First-principles data

Zn5S4Te (I-4m2) by PET-OMat-S (machine-learned potential) → bulk modulus 62 GPa
InGaSe2 (R3m) by PBE+D3(BJ) → volume 26.8 Å³ per atom
NiAgSnSb (Pmn21) by DFT (PBE) → density 8.453 g/cm³, mean distance to the nearest neighbour 2.675 Å, lattice constant a 3.326 Å, lattice constant b 8.574 Å, lattice constant c 5.607 Å, mean distance from the Ni site to its 10 nearest neighbours 2.867 Å
Al3NiGd2 (No. 194) by PBE+U → calculated gap between filled and empty bands at the mesh's k-points, which can be wider than the band gap (0 if under 0.1 eV) 0.00 eV
TiSiO4 (titanium orthosilicate) (No. 186) by rigid-ion Morse (force field) → volume 20.0 Å³ per atom
AlIn6As7 (No. 8) by MACE-MPA-0 (machine-learned potential) → shear modulus (Hill average) 22.01 GPa, Young's modulus (Hill average) 58.24 GPa, Poisson's ratio (Hill average) 0.323, Vickers hardness (empirical estimate) 3.324 GPa, longitudinal speed of sound in a polycrystal 4.051 km/s, transverse speed of sound in a polycrystal 2.072 km/s
WC-type niobium(III) nitride (No. 187), +0.75% biaxial strain in the (0001) plane by rev-vdW-DF2 → volume 11.0 Å³ per atom [experiment: unstrained NbN (P-6m2): volume 10.44 Å³/atom (diffraction)]
W3CP2 (R32), on the lattice of Ta3CP2 by DFT (PBE) → density of states within about 0.2 eV of the Fermi level 0.459 states/eV per atom